DFT results

Within r2SCAN, MoOsBe (space group Ima2) is found to have a volume of 12.2 Å³ per atom. MgAg₂SiS₄ (space group I4̄2m, No. 121) was studied in r2SCAN, where its volume equals 21.7 Å³ per atom. NaCd₁₁C₁₂N₂₄ (space group C2/m, No. 12) was studied in B3LYP, where its volume equals 13.8 Å³ per atom. CsUBr6 (space group R-3) was studied in r²SCAN+rVV10, where its volume equals 35.5 Å³ per atom. Ag5SbS4 (space group Cmc21) was studied in r²SCAN+rVV10, where its volume equals 20.6 Å³ per atom. In the lab, it shows a volume of 21.06 Å³/atom (diffraction). In31PSe32S16 (space group Cm) was studied in HSEsol, where its volume equals 32.7 Å³ per atom. Mo₂V₂O₁₁ (space group Pnma, No. 62) was studied in r²SCAN+U, where its volume equals 15.1 Å³ per atom. Within r²SCAN+rVV10, NaNbO2F2 (space group P21/c) is found to have a volume of 12.9 Å³ per atom. Within r2SCAN, In₃CuSm₂ (space group P3m1, No. 156) is found to have a volume of 24.6 Å³ per atom. Within r2SCAN, HoAu3 (space group Pmmn) is found to have a volume of 19.5 Å³ per atom. As measured, it has a volume of 19.13 Å³/atom (diffraction). spinel Cr₂HgO₄ was studied in r²SCAN+rVV10, where its volume equals 11.6 Å³ per atom. Experimentally, Cr2HgO4 (Fd-3m) has a volume of 11.53 Å³/atom (293 K, diffraction). Sr2La8TiSi5O26 (space group P1) was studied in r2SCAN, where its volume equals 14.3 Å³ per atom. NaSbBr4 (space group P2/c) was studied in r²SCAN+rVV10, where its volume equals 31.5 Å³ per atom. Within PBEsol, Ti₄CN₃ (space group R3̄m, No. 166) is found to have a volume of 9.4 Å³ per atom. Within r²SCANh, Mg₂₆CaSe₂₇ (space group Fm3̄m, No. 225) is found to have a volume of 20.6 Å³ per atom. Within r2SCAN, CaGaH5 (space group P21) is found to have a volume of 13.2 Å³ per atom.